Simulation summary

HSE06@PBE run on cubic diamond (carbon), (111) surface, 18.6 Å film, hydrogen-capped finished: calculated direct gap E_g,dir = 3.256 eV [expt.: bulk C (Fd-3m): smallest direct gap = 7.3 eV (ultraviolet reflectance with Kramers-Kronig analysis)]
HSE06 hybrid DFT run on Al2NP (P3m1), (11-20) surface, 15.7 Å film finished: calculated direct gap E_g,dir = 1.325 eV
PBE0@PBE run on PbCa2F6 (P-3m1), (10-10) surface, 13.7 Å film finished: calculated direct gap E_g,dir = 6.949 eV
HSE06@PBE run on γ-InSe (R3m), sheet, 2 layers finished: calculated direct gap E_g,dir = 1.679 eV [expt.: bulk InSe (rhombohedral, R3m): smallest direct gap = 1.35 eV]
HSE06@PBE run on Sr3As4 (Fdd2), (010) surface, 13.3 Å film finished: calculated direct gap E_g,dir = 1.321 eV
DFT-LDA run on rhombohedral bismuth selenide (R-3m) (remark: doubtful: the gap is so narrow that the bands may be crossed or inverted) finished: calculated direct gap E_g,dir = 0.089 eV [expt.: band gap = 0.28 eV (tetradymite type)]
HSE06@PBE run on tetragonal lanthanum niobate, (001) surface, 8.6 Å film finished: calculated direct gap E_g,dir = 5.993 eV [expt.: bulk LaNbO4 (monoclinic fergusonite, C2/c): band gap = 4.35 eV (powder, UV-vis diffuse reflectance)]
HSE06@PBE run on CaH2O2 (P-3m1), sheet, 1 layer finished: calculated direct gap E_g,dir = 5.376 eV
PBE+D3 run on Zn2STe (P3m1), (11-20) surface, 8.1 Å film finished: calculated direct gap E_g,dir = 2.021 eV
optB86b-vdW run on orthorhombic GeS (Pnma), sheet, 2 layers finished: calculated direct gap E_g,dir = 1.417 eV [expt.: bulk GeS (Pnma): smallest direct gap = 1.59 eV (single crystal, 295 K, photoreflectance)]
HSE06 hybrid DFT run on cadmium tetraphosphide (P2_1/c), (010) surface, 5.1 Å film (remark: doubtful: the cells may differ in a second way, such as a distortion that only some of them made, so their differences needn't come from the stated change) finished: calculated direct gap E_g,dir = 1.150 eV [expt.: bulk CdP4 (P21/c): band gap = 0.91 eV]
HSE06@PBE run on WMoTe4 (Pmma), nanosheet, 3 layers finished: calculated direct gap E_g,dir = 1.380 eV
HSE06@PBE run on 2H-gallium arsenide, (10-10) surface, 7.0 Å film finished: calculated direct gap E_g,dir = 1.685 eV [expt.: bulk GaAs (zincblende, F-43m): band gap = 1.43 eV]
DFT (PBE) run on antifluorite Mg2Ge (Fm-3m), (111) surface, 7.3 Å film finished: calculated direct gap E_g,dir = 0.799 eV [expt.: bulk Mg2Ge (Fm-3m): smallest direct gap = 1.64 eV]
PBE+D3 run on Bi4Sb2Te9 (C2/m) finished: calculated direct gap E_g,dir = 0.177 eV
HSE06@PBE run on Al3PAs2 (Cc), (010) surface, 6.0 Å film finished: calculated direct gap E_g,dir = 0.854 eV
HSE06@PBE run on diamond cubic Si (Fd-3m), (111) surface, 15.7 Å film, hydrogen-capped finished: calculated direct gap E_g,dir = 2.349 eV [expt.: bulk Si (Fd-3m): smallest direct gap = 3.4 eV (300 K)]
HSE06@PBE run on 2H-tungsten ditelluride, nanosheet, 3 layers finished: calculated direct gap E_g,dir = 1.562 eV
DFT (PBE) run on Sn3S2Se4 (C2/m), nanosheet, 2 layers finished: calculated direct gap E_g,dir = 0.701 eV
DFT (PBEsol) run on In2GaAsP2 (Cc), (010) surface, 12.3 Å film finished: calculated direct gap E_g,dir = 1.091 eV
DFT (PBE) run on LiF (Fm-3m), (001) surface, 10.0 Å film finished: calculated direct gap E_g,dir = 7.186 eV [expt.: bulk LiF (Fm-3m): band gap = 13.6 eV (direct)]
revPBE+D3(BJ) run on SrCaPCl (P4/mmm), (110) surface, 9.1 Å film finished: calculated direct gap E_g,dir = 1.179 eV
r2SCAN meta-GGA run on rock-salt potassium fluoride finished: calculated direct gap E_g,dir = 6.991 eV [expt.: band gap = 11.0 eV (NaCl structure, approximate value)]
DFT (PBEsol) run on InGa3C3 (P-6m2), (11-20) surface, 3.4 Å film finished: calculated direct gap E_g,dir = 0.712 eV
DFT (PBE) run on KNaTe (Pnma), (001) surface, 4.7 Å film finished: calculated direct gap E_g,dir = 1.849 eV
vdW-DF2 run on clinopyroxene MgGeO3 (C2/c) finished: calculated direct gap E_g,dir = 2.667 eV [expt.: MgGeO3 (Pbca): optical gap = 5.68 eV (polycrystal, 295 K, diffuse reflectance)]
r2SCAN meta-GGA run on TiS2 (I-42d) finished: calculated direct gap E_g,dir = 1.970 eV
PBE0@PBE run on CuPt-ordered Ga2PAs finished: calculated direct gap E_g,dir = 2.130 eV [expt.: GaP0.5As0.5 (alloy, F-43m): smallest direct gap = 2.04 eV (polycrystal, 1e+17 carriers per cm³, 300 K, electroreflectance)]
HSE06 hybrid DFT run on hexagonal zinc telluride (P6_3mc) finished: calculated direct gap E_g,dir = 2.049 eV [expt.: ZnTe (P63mc): band gap = 2.3 eV (nanostructure, micro-photoluminescence of single nanowires at room temperature)]
RPBE run on α-PbF2 (Pnma), (010) surface, 5.8 Å film finished: calculated direct gap E_g,dir = 4.410 eV [expt.: bulk PbF2 (CaF2 type, Fm-3m): band gap = 5.0 eV (approximate)]
DFT (PBEsol) run on Zn3SO2 (Cmc2_1), (110) surface, 5.1 Å film finished: calculated direct gap E_g,dir = 2.090 eV
HSE06@PBE run on GeSi3 (C2/m), (001) surface, 20.0 Å film, hydrogen-capped finished: calculated direct gap E_g,dir = 1.637 eV